formula	symmetry	functional	remark	result	experiment
monoclinic Au2CuInSn4	P2/m	PET-OMat-S (machine-learned potential)	-	arithmetic mean of the Voigt and Reuss shear moduli 9.73 GPa; modulus of elasticity (Hill average) 27.49 GPa; νH 0.412; polycrystalline longitudinal sound velocity 2.699 km/s; speed of sound (shear waves, polycrystal) 1.043 km/s; Debye temperature (elastic) 121.6 K	-
bct Si	I4/mmm	PW91	-	arithmetic mean of the Voigt and Reuss shear moduli 47.11 GPa; modulus of elasticity (Hill average) 118.5 GPa; single-crystal elastic constant C11 139.8 GPa; single-crystal elastic constant C12 54.38 GPa; single-crystal elastic constant C13 40.97 GPa	Si (Fd-3m): shear modulus = 66.5 GPa; Si (diamond, Fd-3m): Young's modulus = 169 GPa (298 K, in the (111) plane)
Y4PS3	Pm-3m	PET-MAD-S 1.6 (machine-learned potential)	-	arithmetic mean of the Voigt and Reuss shear moduli 45.81 GPa; modulus of elasticity (Hill average) 117.6 GPa; single-crystal elastic constant C11 221.9 GPa; single-crystal elastic constant C12 24.84 GPa; single-crystal elastic constant C44 25.86 GPa	-
NaCl-type SnS	-	LDA	-	arithmetic mean of the Voigt and Reuss shear moduli 33.00 GPa; modulus of elasticity (Hill average) 84.68 GPa; single-crystal elastic constant C11 164.7 GPa; single-crystal elastic constant C12 15.18 GPa; single-crystal elastic constant C44 17.70 GPa; νH 0.283	SnS (Pnma): shear modulus = 23.1 GPa (at room temperature, from the speeds of sound, on a sintered polycrystal), Young's modulus = 39.6 GPa (ultrasonic pulse echo), Poisson's ratio = 0.251 (polycrystal, 97% dense, ultrasonic longitudinal and transverse speeds)
rhombohedral Bi2FeInO6	R3	MACE-MPA-0 (machine-learned potential)	-	arithmetic mean of the Voigt and Reuss shear moduli 37.44 GPa; modulus of elasticity (Hill average) 99.23 GPa; single-crystal elastic constant C11 178.8 GPa; single-crystal elastic constant C12 107.1 GPa; single-crystal elastic constant C13 47.52 GPa; single-crystal elastic constant C33 125.5 GPa	-
CsI	Fm-3m	PET-OMAD-S+D3(BJ) (machine-learned potential)	-	arithmetic mean of the Voigt and Reuss shear moduli 4.17 GPa; modulus of elasticity (Hill average) 11.22 GPa; single-crystal elastic constant C11 32.29 GPa; single-crystal elastic constant C12 1.87 GPa; single-crystal elastic constant C44 1.03 GPa; νH 0.344	CsI (CsCl type, Pm-3m): shear modulus = 7.24 GPa (298 K, Hill average of measured single-crystal constants, ultrasonic pulse), Poisson's ratio = 0.26; CsI (Pm-3m): Young's modulus = 18 GPa
monoclinic HfZrNb2O8	Pm	MACE-MPA-0 (machine-learned potential)	-	arithmetic mean of the Voigt and Reuss shear moduli 56.30 GPa; modulus of elasticity (Hill average) 150.1 GPa	-
double perovskite Cs2NaScCl6	Fm-3m	vdW-DF2	-	arithmetic mean of the Voigt and Reuss shear moduli 13.86 GPa; modulus of elasticity (Hill average) 35.20 GPa; single-crystal elastic constant C11 46.80 GPa; single-crystal elastic constant C12 14.83 GPa; single-crystal elastic constant C44 12.60 GPa	-
Ag2Sn3	P-3m1	PET-OMat-S (machine-learned potential)	doubtful: it relaxed to a cell whose proportions differ from the given one's by over 8%	arithmetic mean of the Voigt and Reuss shear moduli 5.96 GPa; modulus of elasticity (Hill average) 17.15 GPa; single-crystal elastic constant C11 57.75 GPa; single-crystal elastic constant C12 49.18 GPa; single-crystal elastic constant C13 40.95 GPa; single-crystal elastic constant C33 48.53 GPa	-
NaCl-type AgCl	-	PET-OMat-S (machine-learned potential)	-	arithmetic mean of the Voigt and Reuss shear moduli 7.82 GPa; modulus of elasticity (Hill average) 22.08 GPa; single-crystal elastic constant C11 51.88 GPa; single-crystal elastic constant C12 36.53 GPa; single-crystal elastic constant C44 7.92 GPa; νH 0.412	shear modulus = 7.1 GPa, Young's modulus = 20 GPa, C11 = 60.1 GPa (NaCl type, single crystal, 298 K), C12 = 36.1 GPa (single crystal), C44 = 6.2 GPa (295 K), Poisson's ratio = 0.41 (cerargyrite)
rhombohedral Al4HfZrC5	R3m	PET-OMat-S (machine-learned potential)	-	arithmetic mean of the Voigt and Reuss shear moduli 129.6 GPa; modulus of elasticity (Hill average) 314.8 GPa; single-crystal elastic constant C11 364.9 GPa; single-crystal elastic constant C12 121.0 GPa; single-crystal elastic constant C13 80.15 GPa; single-crystal elastic constant C33 365.0 GPa	-
cubic ScSi3	Pm-3m	optB86b-vdW	-	arithmetic mean of the Voigt and Reuss shear moduli 43.22 GPa; modulus of elasticity (Hill average) 112.6 GPa; single-crystal elastic constant C11 132.2 GPa; single-crystal elastic constant C12 76.32 GPa; single-crystal elastic constant C44 57.87 GPa; νH 0.302	-